Simulation summary

According to rev-vdW-DF2, AlTi in P-3m1 has a density of electronic states g(E) within roughly 0.2 eV on either side of the Fermi level of 0.750 states/eV per atom and an average Fermi velocity of 3.743 10⁵ m/s.
At the DFT-PBEsol level, ordered KO3Br0.5Cl0.5 in R3m (+1.2% uniaxial strain along [1-100]) shows an effective mass of electrons of 0.98 m_e.
At the DFT (LDA) level, delta′-NbN in P63/mmc (started as NiAs type) (remark: doubtful: it includes the strain energy of another functional's geometry) shows an E_f of -1.42 eV per atom. When NbN (phase not stated) is measured, the formation enthalpy is -235.9 kJ/mol, or -1.222 eV/atom (298 K).
According to DFT-PBEsol, Fe2RbS3 in Cmcm has a density of electronic states g(E) within roughly 0.4 eV on either side of the Fermi level of 0.656 states/eV per atom, a spin polarization near the Fermi level of -6.04 % and a maximum local spin moment of 0.296 μB.
At the DFT (r2SCAN) level, KNaAl2Te4 in I422 shows a bulk modulus K of 22 GPa.
At the DFT-PBE level, ordered Sn0.25Ge0.25Si0.5O2 in C2 (-1.2% biaxial strain in the (100) plane) shows a longest Si bond length in the first coordination shell of 1.641 Å and a strain perpendicular to the (100) plane of 0.535 %.
At the DFT-PBEsol level, Sn3MgO4 in Amm2 (remark: doubtful: the cells may differ in a second way, such as a distortion that only some of them made, so their differences needn't come from the stated change) shows an E_f of -1.61 eV per atom.
According to TASK, Re2Se4Cl5 in P1 (remark: doubtful) has a hole eff. mass (directional harmonic avg.) of 4.414 m_e.
At the DFT-PBEsol level, SnGe4Si in Imm2 (+2% biaxial strain in the (001) plane) shows a mean atomic volume of 24.8 A^3/atom.
At the GLLB-SC level, GeSi2N4 in Pm (-1.5% biaxial strain in the (010) plane) shows a calculated band-gap energy of 5.66 eV.
At the MACE-MPA-0 (machine-learned potential) level, BaSnNb2O6 in P4/mmm (remark: without LO-TO splitting) shows a highest optical phonon frequency at Γ of 457 cm-1.
At the PET-OMAD-S (machine-learned potential) level, CsCl-type RuSi shows a Hill-averaged shear modulus G_H of 113.6 GPa, a modulus of elasticity (Hill average) of 295.8 GPa, a total energy with respect to the P213 structure of -13.34 meV atom⁻¹, a Hill-averaged Poisson ratio of 0.302, a longitudinal sound velocity v_l (polycrystalline) of 6.784 km s⁻¹ and a v_t (polycrystal) of 3.610 km s⁻¹.
At the rev-vdW-DF2 level, Pt3CaO6 in Cmmm (remark: doubtful: it includes the strain energy of another functional's geometry) shows an E_f of -1.25 eV per atom.
At the DFT-PBEsol level, PbTe in Fm-3m (at 4 GPa) shows a mean atomic volume of 31.0 A^3/atom. As measured, PbTe (Fm-3m) at ambient pressure has a volume of 33.36 Å³/atom (120 K, diffraction).
According to PET-OMAD-S (machine-learned potential), LiZn2Al2 in P4/nmm has an elastic stiffness constant C11 of 47.13 GPa, an elastic stiffness constant C12 of 69.37 GPa, an elastic stiffness constant C13 of 38.56 GPa, an elastic stiffness constant C33 of 129.5 GPa and an elastic stiffness constant C44 of 24.83 GPa.
According to SevenNet-0 (machine-learned potential), ordered W0.5Mo0.5O3 in P4mm has a frequency of the lowest Γ-point optical mode (negative values denote imaginary frequencies) of -66.78 cm-1.